Calculated properties

| compound | symmetry | system | functional | remark | net magnetic moment [μB per atom] | expt. |
|---|---|---|---|---|---|---|
| SrMn2Te3 | P-3m1 | - | r2SCAN+SOC | not the ground state | 1.67 | - |
| CsErCdTe3 | Cmcm | uniaxial [001] strain of -0.75% | GGA-PBEsol | - | 0.45 | - |
| VPt3 | Pm-3m | - | r²SCAN | - | 0.33 | saturation moment per atom = 0.025 μB (4.2 K, high-field magnetization to 150 kOe) |
| SnTaVS6 | P-31m | - | r2SCAN+D3(BJ) | not the ground state | 0.13 | - |
| UMn2Ge2 | I4/mmm | +3.6% biaxial strain in the (001) plane, other dimensions held | HSE | - | 2.24 | unstrained UMn2Ge2 (I4/mmm): saturation moment per atom = 1.23 μB (single crystal, pulsed-field magnetisation along the easy c axis) |
| La2FeIr4Pb3 | P-4m2 | - | r²SCAN | - | 0.33 | - |
| BaLaFeSnO6 | Pc | spin-polarized, FM | GGA-PBEsol | - | 0.50 | - |
| Fe6Cu3PdRu2 | P4/mmm | constrained to the Fe6Cu3PdNi2 lattice | GGA-PBEsol | - | 1.05 | - |